DFT results

Task: estimate the DFT-HSE06 result for rhombohedral In2GaAlAs4 [#160].
Answer: calculated direct band gap 0.82 eV and calculated band gap with SOC 0.69 eV

Task: estimate the PBE0 result for monoclinic Y2BiO3Cl3 [#11].
Answer: calculated direct band gap 6.32 eV and theoretical density 4.91 g/cm³

Task: estimate the DFT-HSE06 result for orthorhombic K2Li3GaSe4 [#72].
Answer: calculated direct band gap 3.39 eV, calculated band gap with SOC 3.20 eV, theoretical density 3.32 g/cm³ and E_hull (compound itself excluded from the hull) -27 meV atom⁻¹

Q: What does DFT-HSE06 give for monoclinic Nb2Mo2O11 [#12]?
A: The calculated direct band gap is 4.01 eV and the calculated band gap with SOC is 3.16 eV.

Task: estimate the r2SCANh result for orthorhombic Ag2S [#63].
Answer: calculated direct band gap 2.19 eV, calculated band gap with SOC 2.17 eV and theoretical density 6.66 g/cm³
As measured, Ag2S (P21/c) has a band gap of 1.1 eV (approximate) and a band gap of 1.1 eV. As measured, Ag2S (β, acanthite, P21/c) has a density of 7.326 g/cm³.

Q: What does DFT-HSE06 give for RbK3Lu3HfO7N [Pmc21]?
A: The calculated direct band gap is 4.19 eV.

Task: estimate the DFT-HSE06 result for rhombohedral Cs3ScBr6 [#167].
Answer: calculated direct band gap 4.74 eV and calculated band gap with SOC 4.63 eV

Q: What does DFT-HSE06 give for Ca3Fe2Te2O12 [I41/acd]?
A: The calculated direct band gap is 3.94 eV.

Task: estimate the DFT-HSE06 result for monoclinic Mg7Al22O40 [#5].
Answer: calculated direct band gap 6.41 eV

Task: estimate the DFT-HSE06 result for monoclinic Mg2Nb2O7 [#12].
Answer: calculated direct band gap 5.28 eV, theoretical density 3.88 g/cm³ and E_hull (compound itself excluded from the hull) 37 meV atom⁻¹

Task: estimate the DFT-HSE06 result for paraelectric LiNbO3.
Answer: calculated direct band gap 4.05 eV and calculated band gap with SOC 3.94 eV
Experiment gives LiNbO3 (R3c) a smallest direct gap of 3.9 eV (single crystal, 298 K, direct transition) and an optical gap of 3.81 eV (optical absorption).

Task: estimate the HSE06+D3 result for monoclinic Cs4LiAg3Te2S2 [#3].
Answer: calculated direct band gap 2.19 eV, calculated band gap with SOC 1.99 eV, theoretical density 5.62 g/cm³ and E_hull (compound itself excluded from the hull) 46 meV atom⁻¹

Task: estimate the DFT-HSE06 result for cubic TaNiGa [#216].
Answer: calculated direct band gap 0.46 eV and calculated band gap with SOC 0.28 eV

Q: What does DFT-HSE06 give for hexagonal Al3BC [#186]?
A: The calculated direct band gap is 1.97 eV.

Q: What does DFT-HSE06 give for orthorhombic Hg4P2Se3 [#17]?
A: The calculated direct band gap is 1.13 eV and the calculated band gap with SOC is 1.10 eV.

Task: estimate the r2SCAN+rVV10 result for orthorhombic InNbMoO7 [#29].
Answer: calculated direct band gap 2.80 eV

Q: What does DFT-HSE06 give for monoclinic MgZnBe2Se3S [#6]?
A: The calculated direct band gap is 3.72 eV.

Q: What does DFT-HSE06 give for monoclinic ZrO2 [#11]?
A: The calculated direct band gap is 5.72 eV.
As measured, ZrO2 (monoclinic, P21/c) has a smallest direct gap of 5.3 eV (electron energy loss spectroscopy).

Task: estimate the DFT-HSE06 result for cubic Mg3NF3 [#221].
Answer: calculated direct band gap 5.41 eV

Task: estimate the DFT-HSE06 result for TlBaF5 [R-3].
Answer: calculated direct band gap 4.32 eV

Q: What does DFT-HSE06 give for rhombohedral Y2Mo3O12 [#167]?
A: The calculated direct band gap is 5.52 eV.

Task: estimate the DFT-HSE06 result for tetragonal CrNbO4 [#109].
Answer: calculated direct band gap 3.65 eV, theoretical density 5.36 g/cm³ and E_hull (compound itself excluded from the hull) 29 meV atom⁻¹
As measured, CrNbO4 (alloy, P42/mnm) has a band gap of 2.39 eV (UV-vis diffuse reflectance).

Task: estimate the DFT-HSE06 result for monoclinic B2SO6 [#14].
Answer: calculated direct band gap 8.77 eV

Task: estimate the DFT-HSE06 result for LiAgSiS3 [Cc].
Answer: calculated direct band gap 3.67 eV